Computed values

formula  space group  case  method  remark  result  measured
Au3Cu  Pm-3m  -  WC  -  calculated band gap 0.00 eV  band gap = 0 eV (ordered L1_2, metallic, no gap)
Cu4VO4  I-4  -  PET-OMat-S (machine-learned potential)  -  C44 40.33 GPa; Poisson's ratio (Hill) 0.396; vL (polycrystal) 4.844 km s⁻¹; transverse sound velocity vt of the polycrystalline aggregate 2.009 km s⁻¹; elastic Debye temperature θD 298.4 K  -
titanium(IV) oxide (TiO2)  Pnma  -  PET-OMAD-S (machine-learned potential)  -  atomic volume 16.5 A^3/atom  TiO2 (P42/mnm): volume = 10.41 Å³/atom (diffraction)
ordered Cd0.5Zn0.5O  P3m1  pressurized to 10 GPa  PET-OMat-S (machine-learned potential)  -  atomic volume 13.5 A^3/atom  -
Mg3CdZn2S6  Pm  -  SevenNet-0 (machine-learned potential)  -  Hill-averaged shear modulus GH 22.95 GPa; Hill-averaged Young's modulus 60.82 GPa; Poisson's ratio (Hill) 0.325; vL (polycrystal) 5.333 km s⁻¹; transverse sound velocity vt of the polycrystalline aggregate 2.715 km s⁻¹; elastic Debye temperature θD 320.4 K  -
PbSi2N4  Imma  -  MACE-MPA-0+D3(BJ) (machine-learned potential)  -  heat of formation -0.19 eV per atom  -
ordered Sn0.25Si0.25Ge0.5  I-42d  uniaxially strained by +1% along [001]  GFN1-xTB (tight binding)  without LO-TO splitting  top zone-centre optical mode 354 1/cm  -
Ta3VO8  Cmmm  -  vdW-DF-C09  -  calculated band gap 0.00 eV  -
cubic lead hafnium oxide  Pm-3m  -  HSE06  -  calculated band gap 3.55 eV  PbHfO3 (perovskite, Pbam): band gap = 3.4 eV (optical measurement)
ordered AlP0.5As0.25Sb0.25  Pmm2  under biaxial strain of -3% in the (010) plane  PBEsol  doubtful: the gap is so narrow that the bands may be crossed or inverted  calculated band gap 0.03 eV  -
MnPtAs  F-43m  -  r2SCAN  -  density of states N(E) averaged over approximately EF ± 0.2 eV 0.295 states/eV per atom; average electron speed at the Fermi level 6.943 10⁵ m/s; spin polarization near the Fermi level 51.50 %; highest spin magnetic moment among all atomic sites 4.062 Bohr magnetons  -
natrite (disodium carbonate)  -  under biaxial strain of +2% in the (010) plane  r2SCAN  -  atomic volume 11.5 A^3/atom  unstrained Na2CO3 (C2/m): volume = 11.56 Å³/atom (295 K, diffraction)